Simulation summary

With PBE+U, we obtain for cubic TiO₂ (Fd3̄m) (ε_biax = +1.5% in the (001) plane) an average volume per atom of 25.7 Å³ per atom. Experiment gives unstrained TiO2 (P42/mnm) a volume of 10.40 Å³/atom (diffraction).
Calculations on monoclinic Al₃B₅N₄As₄ (Cm) with PET-MAD-S 1.6 (machine-learned potential) yield an average volume per atom of 13.5 Å³ per atom.
Calculations on monoclinic IrCo₅ (C2/m) (uniaxial strain ε = +1.5% along [100]) with PBEsol yield an average volume per atom of 11.2 Å³ per atom.
With LDA, we obtain for K2WF4Cl2 (P4/mmm) an average volume per atom of 18.4 Å³ per atom.
Calculations on monoclinic BaSrSb₄O₁₂ (P2/m) with MACE-MPA-0+D3(BJ) (machine-learned potential) yield an average volume per atom of 15.3 Å³ per atom.
Calculations on tetragonal InBi (P4/nmm) with r2SCAN yield an average volume per atom of 31.4 Å³ per atom. In the lab, it shows a volume of 29.88 Å³/atom (diffraction).
With r2SCAN, we obtain for KBr (Pm-3m) an average volume per atom of 31.4 Å³ per atom. Measurements on KBr (Fm-3m) find a volume of 35.94 Å³/atom (diffraction).
With PBE, we obtain for A7 Sb an average volume per atom of 31.8 Å³ per atom. When it is measured, the volume is 29.99 Å³/atom (78 K, diffraction).
With MACE-MPA-0 (machine-learned potential), we obtain for monoclinic YScTa₂O₈ (P2) (uniaxial strain ε = +1% along [010]) an average volume per atom of 12.7 Å³ per atom.
Calculations on tetragonal GaNbO₄ (P4̄m2) with AM05 yield an average volume per atom of 10.2 Å³ per atom. When GaNbO4 (C2) is measured, the volume is 12.59 Å³/atom (diffraction).
With MACE-MPA-0 (machine-learned potential), we obtain for wurtzite-derived MgGeN₂ an average volume per atom of 12.2 Å³ per atom.
Calculations on trigonal ScGe₂SbTe₅ (P3m1) with vdW-DF-cx yield an average volume per atom of 29.3 Å³ per atom.